{"compound": "hexagonal AuInMg", "space_group": "P-62m, hexagonal", "method": "PBE", "volume per atom [A^3/atom]": 20.9}
{"compound": "orthorhombic copper(II) nitrate", "space_group": "Cmce, orthorhombic", "method": "r²SCAN+rVV10", "volume per atom [A^3/atom]": 15.7, "experiment": "Cu(NO3)2 (Pmn21): volume 12.92 Å³/atom (diffraction)"}